HSE12 gives PtMo2Se4Te2 (space group P-6m2) a calculated energy band gap of 0.00 eV.
DFT (PBEsol) predicts that alpha-MoB2 (space group P6/mmm) has a near-Fermi-level density of states (DOS, window half-width ≈ 0.2 eV) of 0.483 states/eV per atom and an average electron speed at the Fermi level of 6.561 10⁵ m/s.
MACE-MPA-0 (machine-learned potential) predicts that In7NAs3Sb3 (space group R3m) has a volume of 30.3 A^3/atom.
DFT (PBEsol) predicts that SrV2O5 (space group Pmmn) has a ΔE_f of -2.67 eV per atom.
hybrid DFT (HSE06) gives Bi6O8S (space group R-3) (pressurized to 5 GPa) a calculated energy band gap of 2.61 eV.
rVV10 predicts that hcp Ar (space group P63/mmc) (at 1 GPa) (remark: doubtful: two programs disagree under rVV10) has a direction-averaged hole mass m_h (harmonic mean) of 2.044 m0.
DFT (PBEsol) gives Tl3AsS3 (space group R3m) (remark: doubtful) a static dielectric constant ε_0 of 25.6.
hybrid DFT (HSE06) gives CdHg3Mg4S2Se6 (space group Cm) (-1% uniaxial strain along [010]) a volume of 26.9 A^3/atom.
hybrid DFT (HSE06) gives Ba5SnS6 (space group C2/m) (-3% biaxial strain in the (100) plane) a calculated minimum direct band gap of 2.695 eV and an average in-plane normal stress (+ tensile, − compressive) of -2.314 GPa.
PET-OMat-S (machine-learned potential) gives PdAu2In2 (space group P-3m1) a C11 of 93.50 GPa, a C12 of 95.68 GPa, a C13 of 50.75 GPa, a C33 of 125.3 GPa and a C44 of 17.60 GPa.
DFT (PBEsol) gives Na2AgAuSe2 (space group P-6m2) (in the Na2AgAuTe2 lattice) a near-Fermi-level density of states (DOS, window half-width ≈ 0.2 eV) of 0.053 states/eV per atom.
HSE06+D3(BJ) gives C14H10N2 (space group P21/c) (remark: doubtful: it includes the strain energy of another functional's geometry) a ΔE_f of -0.01 eV per atom.
DFT (PBEsol) predicts that AgSmO2 (space group R-3m) has a density of 8.561 g/cm^3, an average distance from each atom to its closest neighbor of 2.378 Å, a lattice constant a of 3.554 Å, a c-axis length of 15.44 Å and a mean Ag-site bond distance (CN = 6) of 2.523 Å.
SCAN gives Bi2Sn3Sb6 (space group R3m) (pressurized to 2 GPa) a near-Fermi-level density of states (DOS, window half-width ≈ 0.4 eV) of 0.413 states/eV per atom.
DFT (r2SCAN) predicts that Li2AuBi (space group Cmcm) has a ΔE_f of -0.48 eV per atom.
PBEsol+DMFT predicts that Ti4AlGeC2 (space group P-6m2) has a largest screened d-shell local moment in the paramagnetic phase of 0.085 μB, a largest unscreened (instantaneous) d-shell local moment of 1.563 μB and a quasiparticle mass enhancement factor m*/m_b of 1.105.
DFT (PBEsol) gives LaY5Sc2O12 (space group P1) (pressurized to 9 GPa) a median of the energy distribution of optical transitions of 8.773 eV.
rVV10 predicts that C14H14N4O4 (space group P-1) (pressurized to 0.5 GPa) has a volume of 8.9 A^3/atom. Experiment gives C14H14N4O4 (P-1) at ambient pressure a volume of 9.93 Å³/atom (298 K, diffraction).
GLLB-SC gives CsLiTeBr4Cl2 (space group C2) (at 8 GPa) a calculated minimum direct band gap of 3.507 eV.
HSE06@PBE gives SnGe3O8 (space group C2/m) (+1% uniaxial strain along [100]) a calculated minimum direct band gap of 3.112 eV.
SevenNet-l3i5 (machine-learned potential) predicts that MnNi6Zn (space group P4/mmm) has a ΔE_f of -0.12 eV per atom.
WC gives GaBN2 (space group P3m1) a calculated minimum direct band gap of 3.307 eV.
DFT (PBEsol) gives TaNb3As4 (space group P21/m) (at 3 GPa) a volume of 17.2 A^3/atom.
hybrid DFT (HSE06) gives CaCdC2O6 (space group R-3) a calculated energy band gap of 5.51 eV.